[HSE06@PBE] alpha-Ga2O3 (R-3c), (0001) surface, 9.0 Å film: calculated band gap = 4.62 eV [observed: bulk Ga2O3 (α, corundum, R-3c): band gap = 5.1 eV]
[GGA-PBEsol] TiAl3-type TaGa3: density of states within about 0.2 eV of the Fermi level = 0.193 states/eV per atom
[GGA-PBE] RuNi (C2/m), (100) surface, 12.5 Å film: density of states within about 0.2 eV of the Fermi level = 1.311 states/eV per atom
[Stillinger-Weber (force field)] trigonal Hg8SeS3Te4 (P3m1): elastic constant C44 = 15.76 GPa, highest zone-centre vibration of the computed cell = 324.9 cm⁻¹, energy of mixing from Hg2SeTe and Hg2STe in the P3m1 structure = 0.017 meV/atom
[MACE-MPA-0 (machine-learned potential)] Al2O3 (R-3), P substituting for O, 1 in 24: substitution energy = 9.06 eV
[PBE0@PBE] orthorhombic SrCaH4 (Pmn2_1), (100) slab, 3.7 Å film: calculated smallest direct gap = 5.407 eV
[WC] MnP-type CrP, (001) slab, 11.8 Å film (remark: doubtful): calculated band gap = 0.00 eV
[GGA-PBE] β-HgS (F-43m), (110) surface, 8.3 Å film: calculated smallest direct gap = 0.771 eV [observed: HgS (F-43m): optical gap = 0.54 eV (film, absorption edge from transmission and reflection)]
[HSE] zinc-blende CdSe (F-43m), (110) slab, 8.6 Å film: calculated smallest direct gap = 2.322 eV [observed: bulk CdSe (zincblende, F-43m): band gap = 1.7 eV (300 K)]
[GGA-PBE] monoclinic HfO2, (010) slab, 10.3 Å film (remark: doubtful: it includes the strain energy of another functional's geometry): surface energy = 2.62 J/m²
[DFT-LDA] rock-salt LaSe (Fm-3m), (110) surface, 8.5 Å film: surface energy = 1.11 J/m²
[GGA-PBE] orthorhombic In2GaN3 (Cmc2_1): volume = 14.5 Å³ per atom